{"compound": "Cu2MnSiSe4", "space_group": "I-42m", "system": "on the lattice of Cu2CdSiSe4", "method": "LC-ωPBE", "magnetic moment [μB per atom]": 0.6}
{"compound": "L12 PtNi3", "method": "PBEsol+SOC", "magnetic moment [μB per atom]": 0.6, "experimental value": "saturation moment per atom = 0.38 μB (Cu3Au type (L1_2), ordered, annealed, ordered; extrapolated to 0 K)"}
{"compound": "orthorhombic BaCu3O4", "space_group": "Cmmm", "system": "ε_biax = +1% in the (010) plane", "method": "HSE06", "remark": "doubtful", "magnetic moment [μB per atom]": 0.1}
{"compound": "FeCo", "space_group": "Amm2", "method": "PBEsol", "remark": "doubtful: the cells may be in different spin or electronic states, so their differences needn't come from the stated change", "magnetic moment [μB per atom]": 0.2, "experimental value": "FeCo (Pm-3m): saturation moment per atom = 2.5 μB (0 K)"}
{"compound": "tetragonal ordered Fe4CoSn0.5Si0.5", "space_group": "I4/mmm", "method": "HSEsol", "magnetic moment [μB per atom]": 2.2}
{"compound": "rhombohedral PtNi", "space_group": "R-3m", "method": "PBEsol+SOC", "magnetic moment [μB per atom]": 0.5, "experimental value": "Ni0.5Pt0.5 (alloy, Fm-3m): saturation moment per atom = 0.22 μB (average moment per atom)"}
{"compound": "orthorhombic VPSe", "space_group": "Immm", "method": "r2SCAN", "magnetic moment [μB per atom]": 0.3}
{"compound": "AuCrO2", "space_group": "R-3m", "method": "PBEsol+SOC", "remark": "not the ground state", "magnetic moment [μB per atom]": 0.7}
{"compound": "rhombohedral TiAu3", "space_group": "R-3m", "method": "optB88-vdW", "magnetic moment [μB per atom]": 0.5}
{"compound": "cubic ordered Zr0.5Ti0.5F3", "space_group": "Fm-3m", "method": "r2SCAN", "remark": "not the ground state", "magnetic moment [μB per atom]": 0.2}
{"compound": "tetragonal MgMnSn", "space_group": "P4/nmm", "method": "r²SCAN+rVV10", "magnetic moment [μB per atom]": 0.0}
{"compound": "trigonal CaIrPtO6", "space_group": "P312", "method": "optB88-vdW", "magnetic moment [μB per atom]": 0.3}
{"compound": "FeB-type MnB", "space_group": "Pnma", "system": "(100)-plane biaxial strain: +2%, cell clamped out of plane", "method": "TM", "magnetic moment [μB per atom]": 1.0, "experimental value": "unstrained MnB (Pnma): saturation moment per atom = 0.96 μB"}
{"compound": "cubic Pt7Ni", "space_group": "Fm-3m", "method": "WC", "remark": "doubtful", "magnetic moment [μB per atom]": 0.2}
{"compound": "orthorhombic SrCuO2", "space_group": "Cmcm", "method": "PBEsol", "magnetic moment [μB per atom]": 0.0}
{"compound": "tetragonal NiPt2Zn", "space_group": "P4/mmm", "system": "in the NiCu2Zn lattice", "method": "LAK", "magnetic moment [μB per atom]": 0.2}
{"compound": "BaCo2F6", "space_group": "P-31m", "system": "+2.4% uniaxial strain along [11-20]", "method": "r²SCAN0", "magnetic moment [μB per atom]": 0.7}
{"compound": "MnHfBr6", "space_group": "R-3", "method": "r2SCAN", "magnetic moment [μB per atom]": 0.6}
{"compound": "cubic BaFeO3", "space_group": "Pm-3m", "system": "ε_biax = -1.2% in the (111) plane", "method": "r2SCAN", "magnetic moment [μB per atom]": 0.8, "experimental value": "unstrained BaFeO3 (cubic perovskite, Pm-3m): saturation moment per atom = 0.7 μB (powder, in a saturating field, magnetisation)"}
{"compound": "triclinic ordered Na0.5Li0.5NiO2", "space_group": "P-1", "method": "BEEF-vdW", "magnetic moment [μB per atom]": 0.2}
{"compound": "tetragonal MnAg8", "space_group": "I4/mmm", "method": "LDA", "remark": "not the ground state", "magnetic moment [μB per atom]": 0.5}
{"compound": "rhombohedral TlCoF6", "space_group": "R-3", "method": "PBEsol+U", "magnetic moment [μB per atom]": 0.5}
{"compound": "cubic Sc3FeO", "space_group": "Pm-3m", "method": "HSE12", "magnetic moment [μB per atom]": 0.3}
{"compound": "LiLa2FeO6", "space_group": "R-3", "method": "PBEsol+SOC", "remark": "not the ground state", "magnetic moment [μB per atom]": 0.3}